Within DFT-HSE06, tetragonal In2TeS4(100) (I4/m, no. 87) (10.9 Å film) is found to have a calculated smallest valence-to-conduction band gap at the same k-point of 2.488 eV.

Within HSE06+D3(BJ), a freestanding sheet of monoclinic BiTe2 (C2/m, no. 12) (2 layers) is found to have a calculated smallest valence-to-conduction band gap at the same k-point of 1.298 eV and a direction-averaged hole mass mh (harmonic mean) of 0.189 m_0.

Within DFT (LDA), tetragonal BeCu2Br4(100) (I-42m, no. 121) (5.6 Å film) is found to have a calculated smallest valence-to-conduction band gap at the same k-point of 2.364 eV.

A (11-20) surface slab of CaZrP2 (about 9 Å thick (on the ordered crystal's own axes), with Mg for the outermost Ca) was studied in DFT-r2SCAN (remark: doubtful: the gap is so narrow that the bands may be crossed or inverted), where its calculated smallest valence-to-conduction band gap at the same k-point equals 0.081 eV.

trigonal CsTlZn2Sb2(11-20) (P-3m1, no. 164) (11.3 Å film) was studied in HISS, where its calculated smallest valence-to-conduction band gap at the same k-point equals 0.998 eV.

tetragonal Zn2OSe (I-42d, no. 122) was studied in DFT-HSE06, where its calculated smallest valence-to-conduction band gap at the same k-point equals 1.780 eV.

Within DFT-r2SCAN, orthorhombic RaAg2SiSe4(001) (I222, no. 23) (12.5 Å film) is found to have a calculated smallest valence-to-conduction band gap at the same k-point of 1.397 eV.

trigonal K2Pb2Ge2O7(10-10) (P-3, no. 147) (10.0 Å film) was studied in HISS, where its calculated smallest valence-to-conduction band gap at the same k-point equals 4.098 eV.

Within DFT-HSE06, a (110) surface slab of La3CuO6 (about 10 Å thick (on the ordered crystal's own axes)) is found to have a calculated smallest valence-to-conduction band gap at the same k-point of 2.220 eV.

Within DFT-HSE06, the (10-10) surface of CeSn (P63/mmc) (7.5 Å film) (remark: doubtful: the gap is so narrow that the bands may be crossed or inverted) is found to have a calculated smallest valence-to-conduction band gap at the same k-point of 0.050 eV.

Within DFT-HSE06, monoclinic RbGeF2Cl(010) (P21/m, no. 11) (12.0 Å film) is found to have a calculated smallest valence-to-conduction band gap at the same k-point of 4.727 eV.

A sheet of ScBiSb2Se6 (Cm) (2 layers) was studied in rVV10, where its calculated smallest valence-to-conduction band gap at the same k-point equals 0.520 eV.

Within DFT-PBEsol, rhombohedral FrICl2(10-10) (R-3m, no. 166) (10.9 Å film) is found to have a calculated smallest valence-to-conduction band gap at the same k-point of 2.206 eV.

When Sc2Se3 (Fddd) is measured, the band gap is 2.13 eV. rhombohedral Sc2Se3 (R-3m, no. 166) was studied in HSE06+D3, where its calculated smallest valence-to-conduction band gap at the same k-point equals 2.817 eV.

Within GW (G0W0@r2SCAN), the (001) surface of Cd2SiO4 (Fddd) (8.9 Å film) is found to have a calculated smallest valence-to-conduction band gap at the same k-point of 3.503 eV.

Within HISS+SOC, the (11-20) surface of Ga3AlPSb3 (P3m1) (8.4 Å film) is found to have a calculated smallest valence-to-conduction band gap at the same k-point of 1.851 eV.

In experiments on Cd0.6Mg0.4Te (alloy, F-43m), the band gap is 2.35 eV (film, 5 K). monoclinic Mg2Cd3Te5(100) (C2, no. 5) (15.3 Å film) was studied in DFT-HSE06, where its calculated smallest valence-to-conduction band gap at the same k-point equals 1.787 eV.

tetragonal Tl4InBr5(100) (I4/m, no. 87) (15.5 Å film) was studied in DFT (LDA), where its calculated smallest valence-to-conduction band gap at the same k-point equals 1.918 eV.

Within HISS, orthorhombic CaMg2S3(010) (Immm, no. 71) (10.8 Å film) is found to have a calculated smallest valence-to-conduction band gap at the same k-point of 4.682 eV.

Within HSE12s, Ruddlesden–Popper NaLaTiO4(100) (9.4 Å film) is found to have a calculated smallest valence-to-conduction band gap at the same k-point of 4.670 eV.

Within PBEsol+D3, the (110) surface of Rb3BAs2 (C2/c) (19.5 Å film) is found to have a calculated smallest valence-to-conduction band gap at the same k-point of 1.334 eV.

The (100) surface of BeZnGe2As4 (I-4) (8.3 Å film) was studied in HISS, where its calculated smallest valence-to-conduction band gap at the same k-point equals 1.355 eV.

Within rVV10, rhombohedral GaSF (R3m, no. 160) is found to have a calculated smallest valence-to-conduction band gap at the same k-point of 2.858 eV.

Within DFT-HSE06, monoclinic Mg2Zn2Se3Te(010) (Cm, no. 8) (8.3 Å film) is found to have a calculated smallest valence-to-conduction band gap at the same k-point of 3.164 eV.